First-principles data

When LaLiOS (#129) is calculated with DFT-PBEsol, the ΔEf is -2.54 eV atom⁻¹.
When As4SeO (#7) (at 3 GPa) is calculated with rev-vdW-DF2, the longest O–neighbour distance in the first coordination sphere is 1.733 Å and the volumetric strain is -6.581 %.
We ran DFT-PBE on HfNb3Si3Ge (Pm) and found that its ρ_calc is 7.845 g/cm^3, its ⟨dNN⟩ is 2.548 Å, its a-axis length is 5.126 Å, its cell parameter along the b axis is 3.777 Å, its lattice constant c is 6.715 Å and its angle between the a and c axes of the conventional cell is 90.49 °.
We ran PBE+D3(BJ) on 1T-vanadium(II) chloride (remark: not the ground state) and found that its ρ_calc is 3.203 g/cm^3, its ⟨dNN⟩ is 2.472 Å, its a-axis length is 3.607 Å, its lattice constant c is 5.607 Å and its Cl-site bond length averaged over the 3 nearest neighbours is 2.472 Å. As measured, VCl2 (P-3m1) has a density of 3.09 g/cm³ (293 K) and a = 3.6 Å.